DFT results

| crystal | space group | theory | volume per atom [A^3/atom] | experiment |
|---|---|---|---|---|
| orthorhombic Y2RuPtAl4 | Amm2, #38 | r2SCAN | 19.1 | - |
| Ba2UO3N | Immm | r2SCAN | 18.5 | - |
| trigonal Ba3BiSb2O9 | P-3m1, #164 | r2SCAN | 15.6 | - |
| LaI2Cl | Cmcm | r²SCAN+rVV10 | 36.3 | - |
| SrCu4AsP2 | P4/mmm | r2SCAN | 16.0 | - |
| natrochalcite-type RbCu2H3Se2O10 | - | r2SCAN | 11.9 | - |
| rhombohedral AcIClF | R3m, #160 | r²SCAN+rVV10 | 29.3 | - |
| tetragonal C24H20BCs | I-42m, #121 | r²SCAN+rVV10 | 11.0 | volume 11.66 Å³/atom (295 K, diffraction) |
| LaMn2Si2 | I4/mmm | r2SCAN | 18.5 | volume 17.96 Å³/atom (diffraction) |
| Ba2NpSe2S2 | I4/mmm | r²SCAN+rVV10 | 31.6 | - |
| tetragonal Ti2Mn2RhIrAl2 | P-4m2, #115 | r2SCAN | 13.8 | - |
| trigonal RhAuBi2 | P-3m1, #164 | r2SCAN | 23.4 | - |
| monoclinic TbYNBr3 | C2/m, #12 | r²SCAN+rVV10 | 25.5 | - |
| FrBi(SO4)2 | R-3 | r2SCAN | 17.6 | - |
| tetragonal Ra2Fe2OSe2F2 | I4/mmm, #139 | r2SCAN | 20.2 | - |
| FrRbAu4P2 | I-4m2 | r²SCAN+rVV10 | 32.3 | - |